CV$_{2}$ in P$\bar{3}$m1
functional: MS0
mean atomic volume: 10.7 A^3/atom
measured: CV2 (Pbcn): volume = 10.99 Å³/atom (diffraction)

hcp elemental lead, initial symmetry C2/m
functional: HSE12s
remark: doubtful: it includes the strain energy of another functional's geometry
total energy with respect to the face-centered cubic phase: 22.06 meV atom⁻¹

InMnAgS$_{3}$ in P1
functional: r2SCAN meta-GGA
mean atomic volume: 23.5 A^3/atom

Sn$_{2}$HgBeAs$_{4}$ in I$\bar{4}$
functional: PET-OMat-S+D3(BJ) (machine-learned potential)
ΔH$_{f}$: -0.03 eV per atom

PbKCsF$_{6}$ in P3m1
functional: DFT-LDA
mean atomic volume: 16.4 A^3/atom

ZrTaRu2 in P4/mmm
functional: SevenNet-0 (machine-learned potential)
Hill-averaged shear modulus G$_{H}$: 20.14 GPa
aggregate Young's modulus Y (VRH): 58.14 GPa
elastic stiffness c11: 209.4 GPa
elastic stiffness c12: 184.2 GPa
elastic stiffness c13: 151.8 GPa
elastic stiffness c33: 172.8 GPa

CaGeTe2 in R-3m
functional: TASK
calculated minimum direct band gap: 2.022 eV

Hg$_{4}$SnSe$_{4}$Te in I$\bar{4}$m2
functional: r2SCAN meta-GGA
density of states N(E) averaged over approximately E$_{F}$ ± 0.2 eV: 0.188 states/eV per atom

Zr3TiBi2Sb2 in P3m1
functional: r2SCAN+SOC
calculated band gap: 0.00 eV

CuBOSe in Cc, at 1.5 GPa
functional: HISS+SOC
calculated band gap: 2.92 eV

ordered Zr$_{0.5}$Ti$_{0.5}$CoCuIn in P$\bar{4}$m2, (110) plane strained biaxially by -0.8%
functional: PET-MAD-S 1.6 (machine-learned potential)
remark: without LO-TO splitting
highest phonon wavenumber at q = 0 (without LO–TO splitting): 235 1/cm

Ca$_{2}$TeBr$_{2}$ in C2/m
functional: r2SCAN+rVV10
mean atomic volume: 32.3 A^3/atom

NaGeP in P63mc
functional: DFT (PBEsol)
directionally averaged hole effective mass (harmonic mean): 0.435 mₑ
Hill-averaged shear modulus G$_{H}$: 28.00 GPa
aggregate Young's modulus Y (VRH): 68.92 GPa
elastic stiffness c11: 109.4 GPa
elastic stiffness c12: 23.21 GPa

InAuAg$_{2}$ in P4/mmm
functional: DFT (PBEsol)
bulk modulus: 115 GPa

Li$_{4}$Cs$_{2}$Br$_{5}$Cl in I$\bar{4}$2m
functional: HSE06 hybrid DFT
ΔH$_{f}$: -1.83 eV per atom

AlRu$_{2}$P in P4/mmm
functional: HSE06 hybrid DFT
remark: doubtful: it includes the strain energy of another functional's geometry
ΔH$_{f}$: -0.76 eV per atom